Simulation summary

crystal	space group	system	experiment	functional	result
Ag2GeS3	Cmc21	-2.4% uniaxial strain along [010]	unstrained Ag2GeS3 (Cmc21): band gap 2.04 eV (powder, UV-vis diffuse reflectance)	LC-ωPBE	calculated band gap 6.90 eV
In2 Pt2 Zn1	P3̄m1	under an applied pressure of 8 GPa	-	vdW-DF3-opt2	calculated band gap 0.00 eV
ordered Ba₀.₅Sr₀.₅ZrO₃	Imm2	-2% strain applied along the [100] axis	-	PET-MAD-S 1.6 (machine-learned potential)	energy relative to the unstrained cell 4.167 meV/atom; uniaxial stress, positive in tension -4.642 GPa
Cl2 O2 Sn2 Zn1	C2/m	-	-	DFT-HSE06	calculated smallest direct gap 3.535 eV